| compound | symmetry | case | lab value | method | remark | result |
|---|---|---|---|---|---|---|
| SrLaAu2P2 | P-3m1 | - | - | SCAN | doubtful: it includes the strain energy of another functional's geometry | formation enthalpy -1.17 eV per atom |
| RuRh4Al5 | P4/m | - | - | PBEsol | - | lowest zone-center optical phonon frequency (negative if imaginary) 136.3 cm-1; phonon-limited basal-plane resistivity at room temperature 3.131 μΩ-cm; ρ_ph(300 K) along c 3.698 μΩ-cm; λ_e-ph 0.053; electron mean free path λ (300 K) 74.90 nm |
| La6In2NO | Fm-3m | - | - | PET-OMAD-S (machine-learned potential) | without LO-TO splitting | highest phonon wavenumber at q = 0 (without LO–TO splitting) 318 cm-1 |
| Ca2H3Br | P-3m1 | - | a = 3.914, c = 6.97 Å (cell quoted from ICSD entry 420928) | r²SCAN | - | volumetric mass density 3.009 g cm⁻³; ⟨d_NN⟩ 2.439 Å; a 3.894 Å; c lattice constant 6.855 Å; Ca-site bond length averaged over the 7 nearest neighbours 2.402 Å |
| ZrInSeS | R3m | - | - | optB88-vdW | doubtful: it includes the strain energy of another functional's geometry | formation enthalpy -1.18 eV per atom |
| HfPtNiSi2 | I-4m2 | - | - | HSE12 | - | computed VBM–CBM gap 0.00 eV |
| Mn2CoIn | F-43m | - | - | HISS | not the ground state; doubtful; without LO-TO splitting | highest phonon wavenumber at q = 0 (without LO–TO splitting) 210 cm-1 |
| RbCeS2 | R-3m | - | - | PBEsol+SOC | - | largest atomic spin magnetic moment 0.866 μB; largest magnitude of the atomic orbital moment μ_L 0.692 μB |
| ScAuS2 | P3m1 | - | - | r2SCAN+D3(BJ)-ATM | - | conduction-band effective mass 0.81 m₀ |
| Sc2OSeF2 | R-3m | - | - | HSE06 | - | volumetric mass density 4.678 g cm⁻³; ⟨d_NN⟩ 2.229 Å; a 3.680 Å; c lattice constant 40.48 Å; d_avg (Sc site to first-shell neighbours) 2.202 Å |
| ordered Si0.125Ge0.875 | P-4m2 | -2% strain applied along the [110] axis | - | PET-OMAD-S (machine-learned potential) | without LO-TO splitting | highest phonon wavenumber at q = 0 (without LO–TO splitting) 385 cm-1 |
| HfTa2C3 | Immm | - | - | HSE06 | - | lowest zone-center optical phonon frequency (negative if imaginary) 127.1 cm-1 |
| BaNi2Al2 | C2/m | same cell size and shape as BaNi2Ga2 | - | r²SCAN | - | density of electronic states g(E) within roughly 0.2 eV on either side of the Fermi level 0.615 states/eV per atom; directionally averaged bare plasma frequency 3.316 eV; ⟨ρλ⟩ (orientational average) 19.22 10⁻¹⁶ Ω m² |
| MgCu5 | P6/mmm | - | - | SevenNet-0 (machine-learned potential) | - | lowest zone-center optical phonon frequency (negative if imaginary) -37.86 cm-1 |
| MnZn3Te4 | P-42m | - | - | PBEsol | - | volume per atom 28.3 Å3/atom |
| Ga2AlN2As | P3m1 | same cell size and shape as Ga2AlN2P | - | MS-PBEl | - | density of electronic states g(E) within roughly 0.4 eV on either side of the Fermi level 0.111 states/eV per atom |
| ordered YIn0.5Al0.5 | Amm2 | - | - | PBEsol | doubtful | Fermi velocity averaged over the Fermi surface 2.746 10⁵ m/s |
| Be2CdSe3 | Cc | - | - | rSCAN | - | conduction-band effective mass 0.22 m₀ |
| ordered MgS0.2Se0.8 | Immm | - | - | LDA | - | volume per atom 19.4 Å3/atom |
| Ru2Cu | I4/mmm | - | - | r²SCAN | - | ρλ perpendicular to the c-axis 5.626 10⁻¹⁶ Ω m²; ρ_0λ along c 12.15 10⁻¹⁶ Ω m² |
| CaZrN2 | R-3m | - | - | HSE06 | - | largest normal-mode wavenumber at the simulation cell's Brillouin-zone center 624.7 cm-1 |
| Sr2Fe2OS2Cl2 | I4/mmm | - | - | MACE-MPA-0 (machine-learned potential) | without LO-TO splitting | highest phonon wavenumber at q = 0 (without LO–TO splitting) 285 cm-1 |
| Pt5InP | P4/mmm | - | - | HSE06 | - | density of electronic states g(E) within roughly 0.2 eV on either side of the Fermi level 0.126 states/eV per atom |
| Hf3Rh2Pt | P4/mmm | - | - | PET-MAD-S 1.6 (machine-learned potential) | - | volume per atom 17.7 Å3/atom |